With DFT-PBEsol, we obtain for BaSrNI (space group R3m) a density of 5.328 g/cm³, a mean distance to the nearest neighbour of 2.881 Å, a lattice constant a of 4.054 Å, a lattice constant c of 24.03 Å and a mean distance from the I site to its 6 nearest neighbours of 3.512 Å. In experiments on TiO2 (P21/c), the density is 4.72 g/cm³ (akaogiite). With DFT-PBEsol, we obtain for baddeleyite-type TiO2 (space group P21/c) a density of 4.635 g/cm³, a mean distance to the nearest neighbour of 1.909 Å, a lattice constant a of 4.780 Å, a lattice constant b of 4.862 Å, a lattice constant c of 5.002 Å and a β of the conventional cell of 100.1 °. With DFT-PBE, we obtain for Al5GaP5Sb (space group Cm) a density of 2.998 g/cm³, a mean distance to the nearest neighbour of 2.404 Å, a lattice constant a of 17.30 Å, a lattice constant b of 3.976 Å, a lattice constant c of 7.961 Å and a β of the conventional cell of 103.2 °. Calculations on Ga2Al2N3P (space group Pm) with DFT-PBEsol yield a density of 4.313 g/cm³, a mean distance to the nearest neighbour of 1.984 Å, a lattice constant a of 5.396 Å, a lattice constant b of 3.302 Å, a lattice constant c of 5.756 Å and a β of the conventional cell of 90.46 °. Calculations on SnSi4 (space group R3m) with DFT-PBEsol yield a density of 3.391 g/cm³, a mean distance to the nearest neighbour of 2.394 Å, a lattice constant a of 3.993 Å, a lattice constant c of 49.17 Å and a mean distance from the Sn site to its 4 nearest neighbours of 2.533 Å. With DFT-PBEsol, we obtain for HgMgCa2N2I2 (space group Cmm2) a density of 4.746 g/cm³, a mean distance to the nearest neighbour of 2.342 Å, a lattice constant a of 7.651 Å, a lattice constant b of 8.051 Å, a lattice constant c of 6.668 Å and a mean distance from the Hg site to its 2 nearest neighbours of 2.119 Å. Calculations on BiSbS3 (space group C2/m) with PBE+D3(BJ) yield a density of 5.759 g/cm³, a mean distance to the nearest neighbour of 2.710 Å, a lattice constant a of 18.36 Å, a lattice constant b of 3.946 Å, a lattice constant c of 6.850 Å and a β of the conventional cell of 97.08 °. With DFT-PBE, we obtain for TaZrN2 (space group P4/mmm) a density of 10.95 g/cm³, a mean distance to the nearest neighbour of 2.249 Å, a lattice constant a of 3.181 Å, a lattice constant c of 4.497 Å and a mean distance from the Zr site to its 6 nearest neighbours of 2.249 Å. Calculations on InMn2Sb (space group P-6m2) with DFT-PBEsol yield a density of 7.986 g/cm³, a mean distance to the nearest neighbour of 2.651 Å, a lattice constant a of 5.320 Å, a lattice constant c of 8.817 Å and a mean distance from the Mn site to its 10 nearest neighbours of 2.671 Å. With DFT-r2SCAN, we obtain for ZrHfSrBaO6 (space group F-43m) a density of 6.798 g/cm³, a mean distance to the nearest neighbour of 2.249 Å, a lattice constant a of 8.326 Å and a mean distance from the Zr site to its 6 nearest neighbours of 2.089 Å. With DFT-PBE, we obtain for Cu5CdO6 (space group P3m1) a density of 5.847 g/cm³, a mean distance to the nearest neighbour of 1.974 Å, a lattice constant a of 3.238 Å, a lattice constant c of 16.45 Å and a mean distance from the Cd site to its 4 nearest neighbours of 2.193 Å. In the lab, LiNbO3 (R3c) shows a density of 4.6 g/cm³. With DFT-PBE, we obtain for LiNbO3 (space group R3m) a density of 3.862 g/cm³, a mean distance to the nearest neighbour of 1.899 Å, a lattice constant a of 5.558 Å, a lattice constant c of 7.129 Å and a mean distance from the Li site to its 12 nearest neighbours of 2.768 Å. With PBE+D3(BJ), we obtain for Hf2S3Se (space group P3m1) a density of 6.507 g/cm³, a mean distance to the nearest neighbour of 2.564 Å, a lattice constant a of 3.640 Å, a lattice constant c of 11.83 Å and a mean distance from the Hf site to its 6 nearest neighbours of 2.575 Å. In experiments on MnS (Fm-3m), the density is 4 g/cm³. With DFT-PBEsol, we obtain for MnS (space group Cmc2_1) a density of 3.715 g/cm³, a mean distance to the nearest neighbour of 2.319 Å, a lattice constant a of 3.823 Å, a lattice constant b of 6.418 Å, a lattice constant c of 6.339 Å and a mean distance from the S site to its 4 nearest neighbours of 2.330 Å. With rev-vdW-DF2, we obtain for Ge2AsScO5 (space group P3m1) a density of 4.357 g/cm³, a mean distance to the nearest neighbour of 1.996 Å, a lattice constant a of 3.279 Å, a lattice constant c of 14.13 Å and a mean distance from the As site to its 3 nearest neighbours of 2.065 Å. Experiment gives MoN (phase not stated) a density of 9180 kg/m³. Calculations on zinc-blende MoN with PBE+D3(BJ) yield a density of 7.428 g/cm³, a mean distance to the nearest neighbour of 1.999 Å, a lattice constant a of 4.616 Å and a shortest distance from Mo to another atom of 1.999 Å. In experiments on unstrained PbCsBr3 (orthorhombic, Pnma), the density is 4.86 g/cm³. Calculations on cubic PbCsBr3 (uniaxial [110] strain of -1.5%) with DFT-r2SCAN yield a density of 4.629 g/cm³, a mean distance to the nearest neighbour of 3.196 Å, a shortest distance from Br to its first shell of neighbours of 2.960 Å, a longest distance from Br to its first shell of neighbours of 2.968 Å and a mean transverse strain of 0.558 %. Calculations on Sn3Si5 (space group P3m1) with DFT-PBEsol yield a density of 4.159 g/cm³, a mean distance to the nearest neighbour of 2.471 Å, a lattice constant a of 4.076 Å, a lattice constant c of 13.78 Å and a mean distance from the Sn site to its 4 nearest neighbours of 2.641 Å. With DFT-PBEsol, we obtain for GaBAsSb (space group Pmm2) a density of 5.671 g/cm³, a mean distance to the nearest neighbour of 2.279 Å, a lattice constant a of 3.779 Å, a lattice constant b of 3.841 Å, a lattice constant c of 5.592 Å and a mean distance from the B site to its 4 nearest neighbours of 2.251 Å. When LaTiO3 (Pm-3m) is measured, a = 3.92 Å (diffraction). Calculations on cubic LaTiO3 (space group Pm-3m) with DFT-PBEsol yield a density of 6.537 g/cm³, a mean distance to the nearest neighbour of 2.115 Å, a lattice constant a of 3.907 Å and a mean distance from the Ti site to its 6 nearest neighbours of 1.954 Å. Calculations on MgZnS2 (space group P-4m2) with DFT-PBEsol yield a density of 3.066 g/cm³, a mean distance to the nearest neighbour of 2.371 Å, a lattice constant a of 3.879 Å, a lattice constant c of 11.07 Å and a mean distance from the S site to its 4 nearest neighbours of 2.384 Å. When unstrained SiC (β, zincblende, F-43m) is measured, the density is 3.217 g/cm³ (x-ray). Calculations on zinc-blende SiC (uniaxial [001] strain of +1%) with DFT-r2SCAN yield a density of 3.207 g/cm³, a mean distance to the nearest neighbour of 1.889 Å, a shortest distance from Si to its first shell of neighbours of 1.889 Å, a longest distance from Si to its first shell of neighbours of 1.889 Å and a mean transverse strain of -0.237 %. Calculations on In2BAs3 (space group P3m1) with DFT-PBEsol yield a density of 5.543 g/cm³, a mean distance to the nearest neighbour of 2.359 Å, a lattice constant a of 4.001 Å, a lattice constant c of 10.05 Å and a mean distance from the B site to its 4 nearest neighbours of 2.302 Å. With DFT-PBE, we obtain for YIn2GaO6 (space group R3) a density of 6.274 g/cm³, a mean distance to the nearest neighbour of 2.088 Å, a lattice constant a of 5.498 Å, a lattice constant c of 14.69 Å and a mean distance from the Y site to its 6 nearest neighbours of 2.288 Å. Calculations on SnCd4Se5 (space group I4/mmm) with DFT-PBEsol yield a density of 6.919 g/cm³, a mean distance to the nearest neighbour of 2.807 Å, a lattice constant a of 4.035 Å, a lattice constant c of 28.39 Å and a mean distance from the Cd site to its 6 nearest neighbours of 2.844 Å. With PBE+D3(BJ), we obtain for AsVSe4 (space group P-6m2) a density of 5.854 g/cm³, a mean distance to the nearest neighbour of 2.575 Å, a lattice constant a of 3.355 Å, a lattice constant c of 12.85 Å and a mean distance from the As site to its 6 nearest neighbours of 2.648 Å. Experiment gives Bi (A7, R-3m) a density of 9.8 g/cm³ (293 K). Calculations on simple cubic Bi (space group Pm-3m) with DFT-PBE yield a density of 9.855 g/cm³, a mean distance to the nearest neighbour of 3.278 Å, a lattice constant a of 3.278 Å and a mean distance from the Bi site to its 6 nearest neighbours of 3.278 Å. Experimentally, FeSi (P213) has a density of 6.162 g/cm³ (X-ray). Experimentally, FeSi (Pm-3m) has a = 2.77 Å (film, X-ray diffraction). With DFT-PBEsol, we obtain for FeSi (space group Pm-3m) a density of 6.824 g/cm³, a mean distance to the nearest neighbour of 2.367 Å, a lattice constant a of 2.733 Å and a shortest distance from Fe to another atom of 2.367 Å. Calculations on Ti3V3Al2C4 (space group P3m1) with DFT-r2SCAN yield a density of 4.698 g/cm³, a mean distance to the nearest neighbour of 2.169 Å, a lattice constant a of 2.994 Å, a lattice constant c of 18.14 Å and a mean distance from the V site to its first shell of neighbours of 2.057 Å. Calculations on As4SeS (space group Pc) with DFT-PBEsol yield a density of 5.404 g/cm³, a mean distance to the nearest neighbour of 2.395 Å, a lattice constant a of 6.280 Å, a lattice constant b of 10.54 Å, a lattice constant c of 3.866 Å and a β of the conventional cell of 99.35 °. Calculations on HfZrNb2O8 (space group P2/m) with DFT-PBE yield a density of 7.523 g/cm³, a mean distance to the nearest neighbour of 2.174 Å, a lattice constant a of 6.176 Å, a lattice constant b of 3.566 Å, a lattice constant c of 6.200 Å and a β of the conventional cell of 109.4 °. Calculations on Mg3SeTe2 (space group C2/m) with DFT-r2SCAN yield a density of 4.639 g/cm³, a mean distance to the nearest neighbour of 2.847 Å, a lattice constant a of 21.26 Å, a lattice constant b of 4.095 Å, a lattice constant c of 7.098 Å and a β of the conventional cell of 109.4 °.